DFT results

| compound | space group | case | experiment | method | result |
|---|---|---|---|---|---|
| RaTiN2 | P4/nmm | temperature: 300 | - | DFT-PBEsol | κ_L in the highest-conductivity direction (BTE, PBEsol, 300 K) 8.67 W/(m K); lattice thermal conductivity along the least conductive direction at 300 K (BTE, PBEsol) 4.24 W/(m K); κ_L,max/κ_L,min at 300 K from the PBEsol phonon BTE 2.05; κ_l,avg (300 K, isotopically pure, BTE, PBEsol) 7.22 W/(m K); mean relative phonon linewidth at 300 K (BTE, PBEsol) 2.1 %; relative contribution of phonon coherences to the lattice thermal conductivity at 300 K (BTE, PBEsol) 2 % |
| rocksalt YN | Fm-3m | - | formation enthalpy = -1.55 eV/atom (fcc, 298 K) | DFT-r2SCAN | formation energy from the elements -1.96 eV/atom |
| MgCrO4·5H2O | P-1 | - | - | r2SCAN+rVV10, an upper bound | stabilisation energy of the polar phase relative to the non-polar reference 0.0 meV atom⁻¹; polarisation reversal barrier 0.0 meV atom⁻¹ |
| Zn2P2Se6 | P-31m | - | - | an optimally tuned hybrid (PBE-based) | tuned fraction of short-range exact exchange 31.0 %; ⟨r²⟩ − ⟨r⟩² of the Wannier function used for tuning 2.33 Å² |
| Li6MgO4 | R-3m | - | - | DFT-r2SCAN | calculated E_g (direct) 5.96 eV |
| AgSe2 | Pa-3 | - | - | DFT-r2SCAN | volume per atom 23.1 Å^3/atom |
| β-K2SO4-type Cs2SeO4 | - | gap: G0W0 | - | the Bethe-Salpeter equation (on r2SCAN's bands) | BSE binding energy of the lowest singlet exciton 2.123 eV; first bright exciton energy above S_1 1257 meV; energy difference ΔE between the first non-dark singlet state and the lowest singlet state 1257 meV; E(S_1) − E(T_1) 459.7 meV |
| La2Ge2Br | R-3m | - | - | r2SCAN+rVV10 | volume per atom 26.9 Å^3/atom |
| LiBaBi | P-6m2 | - | - | r2SCAN+rVV10 | m*_DOS,e 0.25 m0; electron effective mass in the lightest direction 0.09 m0; largest principal value of the conduction-band effective mass tensor 0.52 m0; energy separation to the next conduction band at the CBM 1.18 eV; density of states effective mass of holes m_dh 0.61 m0; hole effective mass in the lightest direction 0.09 m0 |
| NaScS2 | R-3m | temperature: 300 | - | Boltzmann equation in PET-MAD, on a structure that the potential relaxed and DFT didn't | off-diagonal fraction κ_OD/κ_L at 300 K (phonon Boltzmann transport, MLFF) 2 %; proportion of heat-carrying phonon scattering due to 4-phonon interactions at 300 K (Peierls-Boltzmann equation, machine-learning force field) 14 %; phonon mean free path at 50% cumulative lattice thermal conductivity at 300 K (BTE, machine-learning potential) 13.9 nm |
| CaMg2Sb2 | P-3m1 | - | volume = 28.51 Å³/atom (diffraction) | rev-vdW-DF2 | volume per atom 28.2 Å^3/atom |
| Be2AlTe2Cl3 | C2 | - | - | r2SCAN+rVV10 | effective mass of the large electron polaron 1.053 m0; Fröhlich electron–LO-phonon coupling constant α for the conduction band 1.25; large electron polaron binding energy 66.2 meV; mean LO-phonon energy E_LO 52 meV; total (electronic + ionic) dielectric constant used for polaron modeling 6.1 |